First-principles data

DFT-PBEsol run on HfO4V (Cmmm), neutral nitrogen interstitial, 24-atom cell, chemical potentials of the pure elements finished: formation enthalpy = 2.76 eV
DFT (r2SCAN) run on IrO4Ti, (100) slab, approximately 10 Å in thickness, {110}-oriented with respect to the parent tetragonal axes finished: E_vac − EF = 6.00 eV
HSE06@PBE run on MgSe2Zn (11-20) surface (R3m), 4.1 Å thick film finished: ionization potential (IP) = 6.81 eV
DFT-PBE run on Al2GaIn2N6Sc (Cm) finished: density = 5.098 g/cc, average distance from each atom to its closest neighbor = 1.976 angstrom, a = 5.830 angstrom, b-axis lattice constant = 10.07 angstrom, c-axis length = 5.352 angstrom, β angle of the conventional unit cell = 90.07 °
MACE-MPA-0+D3(BJ) (machine-learned potential) run on FeOCl-type zirconium nitride bromide finished: volume = 21.1 A^3/atom; vs experiment: volume 21.37 Å³/atom (diffraction)
DFT-PBEsol run on omega-phase titanium (0001) surface, 6.5 Å thick film finished: average distance from each atom to its closest neighbor = 2.631 angstrom, vertical distance between the film's topmost and bottommost nuclei = 5.325 angstrom, minimum distance between any two atoms = 2.607 angstrom
DFT (r2SCAN) run on HfIn2MgO6 (P-3m1), antimony replacing magnesium, substituted fraction x = 1/4 finished: theoretical widest DOS gap near the Fermi level EF = 0.956 eV, theoretical energy separation between the highest filled and lowest empty states = 0.000 eV
DFT (LDA) run on 2H-tantalum disulphide (P63/mmc), free-standing 2D crystal, 2 ML finished: energy of cleavage = 0.23 J m-2